{"formula": "Al₂Mo₃O₁₂ (aluminum molybdate)", "sg": "Pbcn", "xc": "HSE06", "net spin moment [μ_B/atom]": 0.00}
{"formula": "CaGa₂O₄ (calcium gallate)", "sg": "Fd3̄m", "xc": "r2SCAN+U", "mean atomic volume [Å³/atom]": 11.7, "lab value": "CaGa2O4 (P21/c): volume = 13.29 Å³/atom (diffraction)"}
{"formula": "L12 Cu3Al", "sg": "Pm-3m", "case": "(221) surface", "xc": "r2SCAN", "surface energy [J/m²]": 1.67}
{"formula": "ScTe (scandium monotelluride)", "sg": "P6₃/mmc", "xc": "PBEsol", "incompressibility [GPa]": 72}
{"formula": "Ir₂In₃", "sg": "P3̄m1", "xc": "r2SCAN", "RMS Fermi velocity vF,rms [10⁵ m/s]": 5.87, "plasma energy along the a direction [eV]": 5.90, "plasma frequency along the b axis [eV]": 5.90, "c-axis plasma frequency [eV]": 4.14}
{"formula": "AgIn3P2Se2", "sg": "P-4m2", "xc": "r2SCAN", "net spin moment [μ_B/atom]": 0.00}
{"formula": "LaOI (lanthanum oxyiodide)", "sg": "P4/nmm", "xc": "r2SCAN+rVV10", "highest principal lattice thermal conductivity (LTC) at 300 K from an r2SCAN phonon BTE calculation [W m-1 K-1]": 8.46}
{"formula": "ZrIn", "sg": "P4/mmm", "xc": "r2SCAN", "signed spin polarisation of the current (majority +, minority −) [%]": 0.00, "min. plasma freq. over all directions [eV]": 4.15, "free-carrier plasma frequency along the direction where it is highest [eV]": 5.44, "resistivity × mean free path (ρλ) [10⁻¹⁶ Ω m²]": 12.2, "ρ × λ (best axis) [10⁻¹⁶ Ω m²]": 10.7, "resistivity–mean free path product along the least favorable axis [10⁻¹⁶ Ω m²]": 17.1}
{"formula": "La₄MgMo₂O₁₂", "sg": "C2/m", "case": "temperature: 300, grain: 50", "xc": "Boltzmann equation in r2SCAN+U", "mean relative phonon linewidth at 300 K (BTE, r2SCAN+U) [%]": 9.03}
{"formula": "CuAlSeS", "sg": "Cc", "xc": "r2SCAN+rVV10", "E_f [eV/atom]": -0.85}
{"formula": "ordered Mg₀.₂₅Zn₀.₇₅S", "sg": "P4̄3m", "xc": "r2SCAN+rVV10", "density [g/cm3]": 3.60, "E_compound − E_competing phases [meV per atom]": 27, "cohesive energy Ec [eV/atom]": 3.52}
{"formula": "Ba2CuF6", "sg": "Cmce", "xc": "r2SCAN+U", "E_f [eV/atom]": -3.46}
{"formula": "Mg₂HgZnSe₄", "sg": "I4̄2m", "xc": "DD-RSH-CAM with spin-orbit coupling", "calculated Eg [eV]": 2.57}
{"formula": "5H-CaAlSi", "xc": "r2SCAN", "net spin moment [μ_B/atom]": 0.00}
{"formula": "IrCu", "sg": "P4/nmm", "xc": "r2SCAN", "incompressibility [GPa]": 240}
{"formula": "ZnS (zinc sulfide)", "sg": "R3m", "xc": "B3LYP", "calculated smallest direct gap [eV]": 3.39, "density [g/cm3]": 3.89, "E_compound − E_competing phases [meV per atom]": -682, "lab value": "ZnS (zincblende, F-43m): band gap = 3.66 eV (300 K, direct); ZnS (α, wurtzite, P63mc): density = 4.08 g/cm³"}